Computed values

AgYO2 [R-3m]; DFT (PBEsol) (remark: without LO-TO splitting); top optical phonon: 458 cm-1
CsCl-type LaHg [Pm-3m], +3% biaxial strain in the (001) plane; r2SCAN meta-GGA (remark: without LO-TO splitting); top optical phonon: 73 cm-1
PbSnSeTe [R3m]; SevenNet-l3i5 (machine-learned potential) (remark: without LO-TO splitting); top optical phonon: 123 cm-1
Ga3AlAs4 [I-42m], +1% uniaxial strain along [100]; GFN1-xTB (tight binding) (remark: without LO-TO splitting); top optical phonon: 320 cm-1
BaAl2ZrO6 [R32], at a pressure of 6 GPa; PET-OMAD-S (machine-learned potential) (remark: without LO-TO splitting); top optical phonon: 774 cm-1
PdNi3Si8 [Cmmm]; PET-OMat-S (machine-learned potential) (remark: without LO-TO splitting); top optical phonon: 361 cm-1
cubic perovskite BaTiO3, [110] axis strained uniaxially by +1%; DFT (PBEsol) (remark: without LO-TO splitting); top optical phonon: 468 cm-1; vs lab value: unstrained BaTiO3 (tetragonal perovskite, P4mm): highest zone-centre phonon 520 cm⁻¹ (powder, 300 K, Raman spectroscopy)
MgZn5S5Te [P3m1]; MACE-MPA-0 (machine-learned potential) (remark: without LO-TO splitting); top optical phonon: 347 cm-1
KScHf2O6 [C2/m]; MACE-MPA-0 (machine-learned potential) (remark: without LO-TO splitting); top optical phonon: 744 cm-1
TaAs [I41md], +3% biaxial (110) strain at constant perpendicular cell length; DFT (PBEsol) (remark: without LO-TO splitting); top optical phonon: 238 cm-1; vs lab value: TaAs (I41md): highest zone-centre phonon 261 cm⁻¹ (at room temperature, by polarised Raman scattering, on a single crystal)
Li2LaNdO4 [I-4m2]; MACE-MPA-0 (machine-learned potential) (remark: without LO-TO splitting); top optical phonon: 443 cm-1
PbSi4C5 [P3m1]; PET-OMAD-S (machine-learned potential) (remark: without LO-TO splitting); top optical phonon: 898 cm-1